Simulation summary

Task: estimate the DFT (PBEsol) result for ZrTaNiSi₃ (zirconium tantalum nickel silicide) (#38).
Answer: Debye temperature from elastic wave velocities 421.6 K

Task: estimate the DFT (PBEsol) result for KAgSiF₆ (#149) (in the RbAgSiF₆ lattice).
Answer: static dielectric constant ε_0 7.7

Task: estimate the HSE06 hybrid DFT result for In₄AlSb₄As (#44).
Answer: formation energy per atom -0.25 eV atom⁻¹

Task: estimate the SevenNet-0+D3(BJ) (machine-learned potential) result for AlInO₂Cl₂ (#25).
Answer: volume per atom 17.6 A^3/atom

Task: estimate the r2SCAN meta-GGA result for BaSrBiTaO6 (Cm).
Answer: lowest optical phonon frequency at Γ (imaginary shown as negative) -29.47 cm^-1

Task: estimate the DFT (PBEsol) result for Ca₂Mn₄N₂AsP (#38) (remark: not the ground state).
Answer: total magnetic moment per atom 0.42 Bohr magnetons per atom

Q: What does HSE06 hybrid DFT give for SrCaPI (#160)?
A: The formation energy per atom is -1.58 eV atom⁻¹.

When VF5 (Pnma) at ambient pressure is measured, the volume is 14.16 Å³/atom (diffraction).
Task: estimate the HSE06+D3(BJ) result for VF5 (Cc) (at 2 GPa).
Answer: volume per atom 13.0 A^3/atom

Task: estimate the r2SCAN meta-GGA result for BeTe (beryllium telluride) (#216) (ε = -2.25% along [110], all other strain components zero).
Answer: total energy per atom referenced to zero strain 4.624 meV atom⁻¹ and applied uniaxial stress (σ > 0 for tension) -2.941 GPa

Q: What does DFT-LDA give for HgZn3SeTe3 (Pmm2) (remark: without LO-TO splitting)?
A: The top zone-centre optical mode is 207 cm^-1.

As measured, unstrained MgGeP2 (sphalerite, F-43m) has a density of 2.92 g/cm³ (298 K, X-ray).
Q: What does r2SCAN meta-GGA give for chalcopyrite MgGeP₂ (+1.6% [001] uniaxial strain)?
A: The unit cell dimension a is 5.733 Å, the unit-cell parameter c is 10.79 Å, the ρ is 2.977 g/cm³, the average nearest-neighbor distance is 2.388 Å, the shortest Mg–neighbor distance in the first coordination shell is 2.539 Å and the longest Mg bond length in the first coordination shell is 2.539 Å.

Task: estimate the DFT (PBEsol) result for the Sr-Mg-In compound Sr₃MgIn₂ (#123).
Answer: C33 33.82 GPa, C44 28.10 GPa, direction-averaged ω_p 4.321 eV, in-plane Drude plasma frequency 4.521 eV, ω_p ∥ c 3.891 eV and orientationally averaged ρλ figure of merit 16.42 10⁻¹⁶ Ω m²

Q: What does HSE12s give for SrRhSi₆ (strontium rhodium silicide) (#123) (in the SrRhAl₆ lattice)?
A: The calculated VBM–CBM gap is 0.00 eV.

Q: What does DD-RSH-CAM give for Rb2PdF2Br2 (Pmm2)?
A: The calculated VBM–CBM gap is 5.23 eV.

Task: estimate the BLYP result for the Mg-Mo-Cu compound MgMoCu₂ (#123).
Answer: N(E) within ~0.2 eV of E_F 0.493 states/eV per atom and mean Fermi speed 5.221 10⁵ m/s

Task: estimate the PET-OMat-S (machine-learned potential) result for the Hf-Al-Pb compound Hf₄AlPb (#97).
Answer: volume per atom 21.7 A^3/atom

Task: estimate the PET-MAD-S 1.6 (machine-learned potential) result for the Zr-Mo-Pd compound Zr₂MoPd (#123) (in the Ta₂MoPd lattice).
Answer: lowest optical phonon frequency at Γ (imaginary shown as negative) 121.9 cm^-1

Q: What does HSE06 hybrid DFT give for YZn₅Sb (yttrium zinc antimonide) (#123)?
A: The N(E) within ~0.2 eV of E_F is 0.349 states/eV per atom, the shear modulus (VRH average) is 30.37 GPa, the E_Hill is 77.42 GPa, the C11 is 82.78 GPa, the C12 is 51.12 GPa and the C13 is 33.13 GPa.

Task: estimate the revPBE0 result for Cd2Zn3S3Te2 (R3m).
Answer: calculated VBM–CBM gap 1.36 eV

Q: What does MACE-MPA-0 (machine-learned potential) give for CsK4CuO2S (P4/mmm) (remark: without LO-TO splitting)?
A: The top zone-centre optical mode is 619 cm^-1.

Task: estimate the DFT-LDA result for B4PAsSb2 (I-42m) (+1.5% biaxial strain in the (001) plane).
Answer: volume per atom 15.2 A^3/atom

Task: estimate the DFT-LDA result for HfSn2Se5Te (Cm) (on the lattice of HfPt2Se5Te).
Answer: N(E) within ~0.2 eV of E_F 0.169 states/eV per atom

Q: What does BEEF-vdW give for Au5InSb (P4/mmm)?
A: The formation energy per atom is -0.02 eV atom⁻¹.

Task: estimate the r²SCAN+D4 result for MgZn₇S₂O₆ (#156).
Answer: average electronic part of the relative permittivity 4.455 and n_∞ (orientational average) 2.111

Task: estimate the HSE06 hybrid DFT result for Ga5PAs3Sb (R3m).
Answer: calculated smallest valence-to-conduction band gap at the same k-point 0.511 eV

Task: estimate the DFT (PBEsol) result for BaSr₂MgTe₄ (barium strontium magnesium telluride) (#65).
Answer: static dielectric constant ε_0 15.4

Task: estimate the DFT (PBEsol) result for the Au-Ag-Cu compound Au₂AgCu (#71).
Answer: N(E) within ~0.2 eV of E_F 0.262 states/eV per atom, mean Fermi speed 11.04 10⁵ m/s, shear modulus (VRH average) 30.47 GPa, E_Hill 85.89 GPa, direction-averaged ω_p 8.063 eV and orientationally averaged ρλ figure of merit 9.402 10⁻¹⁶ Ω m²

Task: estimate the r²SCAN+rVV10 result for LaRu2B2 (Fddd).
Answer: volume per atom 15.0 A^3/atom

Task: estimate the DFT-LDA result for In₂GaAsSb₂ (#44).
Answer: formation energy per atom -0.11 eV atom⁻¹

Q: What does SevenNet-l3i5 (machine-learned potential) give for the Ca-Pd-Ag compound CaPdAg₄ (#216)?
A: The formation energy per atom is -0.20 eV atom⁻¹.

Task: estimate the DFT (PBEsol) result for MgInAlSe₂S₂ (#5).
Answer: bulk modulus K 33 GPa

Task: estimate the DFT-LDA result for Li₂Ni₄As₃P (#38) (remark: doubtful: it includes the strain energy of another functional's geometry).
Answer: formation energy per atom -0.47 eV atom⁻¹